Calculated properties

Calculations on ZrGe2N4 [P21/m] with r2SCAN yield a volume of 12.9 Å³ per atom. With r2SCAN, we obtain for Th4C5 [I-42d] a volume of 16.9 Å³ per atom. With r2SCAN, we obtain for Ca2VMoN4 [P63/mmc] a volume of 11.1 Å³ per atom. With PBEsol, we obtain for AcCoNi4 [P-6m2] a volume of 14.2 Å³ per atom. With r2SCAN+rVV10, we obtain for HfO2 (hafnium oxide) [Pbcn] a volume of 12.1 Å³ per atom. In experiments on HfO2 (P21/c), the volume is 11.53 Å³/atom (diffraction). With PBEsol, we obtain for Co5AlSi2 [Immm] a volume of 10.6 Å³ per atom. Calculations on ordered Ta0.5Nb0.5Sb [P2_1/m] with r2SCAN+rVV10 yield a volume of 21.1 Å³ per atom. Calculations on Fe2TiO4 [C2/m] with HSE06 yield a volume of 11.0 Å³ per atom. Measurements on Fe2TiO4 (Fd-3m) find a volume of 11.14 Å³/atom (diffraction). With r2SCAN+rVV10, we obtain for CoMnO3(OH) [Pc] a volume of 7.8 Å³ per atom. Calculations on Ge2NbO6 [P21/c] with r2SCAN yield a volume of 14.7 Å³ per atom. Calculations on Tl3GaSb4 [P-43m] with r2SCAN yield a volume of 35.2 Å³ per atom. Calculations on Co3Si5 [Cmcm] with r2SCAN yield a volume of 11.9 Å³ per atom. Calculations on Zr5Al3C2 [C2/c] (NM calculation) with r2SCAN yield a volume of 17.2 Å³ per atom. Calculations on LaTaON2 (lanthanum tantalum oxynitride) [I2_12_12_1] with r2SCAN+rVV10 yield a volume of 13.2 Å³ per atom. With r2SCAN+U, we obtain for In2VO5 [Pna2_1] a volume of 11.7 Å³ per atom. In experiments on In2VO5 (Pnma), the volume is 11.62 Å³/atom (diffraction). Calculations on YBiIrO5 [P4/nmm] with r2SCAN+rVV10 yield a volume of 14.4 Å³ per atom. Calculations on CuMgMo2N3 [Pm] with r2SCAN yield a volume of 10.2 Å³ per atom. With r2SCAN, we obtain for FeSnN2 [Pna2_1] a volume of 13.6 Å³ per atom. With r2SCAN+rVV10, we obtain for YZrAsS5 [P21] a volume of 20.3 Å³ per atom. With r2SCAN+rVV10, we obtain for BiIn3Te6 [P-31c] a volume of 44.9 Å³ per atom. Calculations on La2Co2S5 [Pm] with r2SCAN+rVV10 yield a volume of 22.0 Å³ per atom. Calculations on PtSe [P4_2/mmc] with r2SCAN+rVV10 yield a volume of 21.4 Å³ per atom. Calculations on Sc2SbS5 [P-1] with r2SCAN+rVV10 yield a volume of 22.6 Å³ per atom. Calculations on CuHfF2 [P2/c] with r2SCAN yield a volume of 13.0 Å³ per atom. With r2SCAN, we obtain for MgHgZn2S4 [I-4] a volume of 21.8 Å³ per atom. With r2SCAN, we obtain for SrZr2O5 [C2/m] a volume of 14.0 Å³ per atom. With r2SCAN+rVV10, we obtain for Y4TiSb5 [Pmmn] a volume of 28.0 Å³ per atom. Calculations on ScIn3Se6 [P-4m2] with r2SCAN+rVV10 yield a volume of 26.7 Å³ per atom. With r2SCAN+rVV10, we obtain for FeGa2Te5 [P2_1/c] a volume of 29.9 Å³ per atom. With r2SCAN+rVV10, we obtain for InHfPSe6 [P2_1/m] a volume of 26.8 Å³ per atom. With r2SCAN, we obtain for cubic Laves phase CaNi2 a volume of 15.0 Å³ per atom. With r2SCAN+U, we obtain for Mn4Os2O9 [P-3c1] a volume of 11.3 Å³ per atom.